Calculations on Heusler ScNi2Sn in Fm-3m with PET-OMAD-S (machine-learned potential) yield a bulk modulus K of 133 GPa.
Calculations on RuCuTi2 in P4/mmm with r²SCAN yield a bulk modulus K of 180 GPa.
With GGA-PBEsol, we obtain for C15 HfNi2 in Fd-3m a bulk modulus K of 197 GPa.
Calculations on half-Heusler HfNiSn in F-43m with GGA-PBEsol yield a bulk modulus K of 141 GPa.
Calculations on gallium(III) phosphide (external pressure of 4 GPa) with GGA-PBEsol yield a bulk modulus K of 102 GPa. Experimentally, GaP (cubic, F-43m) at ambient pressure has a bulk modulus of 89 GPa.
With GGA-PBE, we obtain for alpha-nickel monosulfide in P6_3/mmc a bulk modulus K of 137 GPa. When it is measured, the bulk modulus is 156 GPa (NiAs type, diamond-anvil powder XRD).
Calculations on ZrPd2Si2 in I4/mmm with GGA-PBEsol yield a bulk modulus K of 177 GPa.
Calculations on β-H2CdO2 (-1.6% isotropic strain within the (0001) plane) with PBE+D3(BJ) yield a bulk modulus K of 51 GPa. Experimentally, unstrained H2CdO2 (P-3m1) has a bulk modulus of 37.6 GPa (powder, 300 K, X-ray diffraction in a diamond anvil cell).
Calculations on CuAgI2 in P-4m2 with PET-OMAD-S (machine-learned potential) yield a bulk modulus K of 40 GPa.
Calculations on galena (lead(II) sulfide) with GGA-PBE yield a bulk modulus K of 53 GPa. As measured, it has a bulk modulus of 52.9 GPa.
Calculations on niobium arsenide in I4_1md (external pressure of 5 GPa) with GGA-PBEsol yield a bulk modulus K of 199 GPa. Experimentally, NbAs (tetragonal, I41md) has a bulk modulus of 180 GPa (high-pressure XRD).
With PET-OMAD-S (machine-learned potential), we obtain for AlGa2P2As in I-4m2 a bulk modulus K of 75 GPa.